elemental cerium (Ce) (space group P63/mmc, no. 194) by GGA-PBEsol => total energy with respect to the face-centered cubic phase 86.39 meV/atom
iron tribromide (FeBr3) (space group R-3, no. 148), +2.4% isotropic strain within the (0001) plane by r2SCAN+rVV10 => net spin moment 0.0 μB/atom
AlB5N6 (space group P-6m2, no. 187) by PET-OMat-S+D3(BJ) (machine-learned potential) => average volume per atom 10 Å³ per atom
Ba2SrTi3O9 (space group Cmmm), +2% biaxial strain in the (001) plane by GGA-PBEsol => computed VBM–CBM gap 1.7 eV
Pb4MgSnTe6 (space group P-3m1), on the lattice of Pb4CdSnTe6 by GGA-PBE => G_Hill 21.53 GPa, VRH Young's modulus 54.42 GPa, single-crystal elastic constant C11 63.66 GPa, single-crystal elastic constant C12 22.86 GPa, single-crystal elastic constant C13 28.48 GPa
L11 CuPt (space group R-3m, no. 166) by GGA-PBE => E_form -0.2 eV per atom
double perovskite Ba2CoMoO6, 10 GPa by vdW-DF2 => electronic DOS in a window of about ±0.2 eV centered on the Fermi energy 0.460 states/eV per atom, spin polarization near the Fermi level -99.70 %, maximum site-projected spin moment 2.579 Bohr magnetons; vs measured: Ba2CoMoO6 (Fm-3m) at ambient pressure: ordered moment = 2 μB (for Co, 4 K, neutron diffraction)
Ti2CrN3 (space group C2/m, no. 12), sheared by +4.5% between the [010] and [001] axes by GGA-PBEsol => electronic DOS in a window of about ±0.4 eV centered on the Fermi energy 0.462 states/eV per atom, spin polarization near the Fermi level -7.30 %, maximum site-projected spin moment 1.492 Bohr magnetons, strain energy Es 10.39 meV/atom, stress in shear 8.147 GPa
dibismuth tritelluride (Bi2Te3), 2D sheet, biaxially strained in plane by +1% by MS2 => IP 5.5 eV
Pt4B3 (space group C2/c, no. 15), in the unit cell of Ni4B3 by LDA => electronic DOS in a window of about ±0.4 eV centered on the Fermi energy 0.215 states/eV per atom
AgCuPdSn (space group Pm, no. 6), -2.4% isotropic strain within the (100) plane by GGA-PBEsol => average volume per atom 16 Å³ per atom
Sn3GeO4 (space group Cm, no. 8), 2 GPa by GLLB-SC => hole effective mass (harmonic mean over directions) 1.068 mₑ